DFT results

With DD-RSH-CAM, we obtain for delafossite silver aluminum oxide in R-3m, rhombohedral a computed band gap of 3.4 eV. In the lab, it shows a band gap of 3.2 eV (3-layer polytype, powder, diffuse reflectance). With WC, we obtain for zinc telluride (ZnTe) in P6_422, hexagonal (uniaxial [0001] strain of +2.25%) a computed band gap of 0.5 eV. Experiment gives unstrained ZnTe (F-43m) a band gap of 2.26 eV (bulk).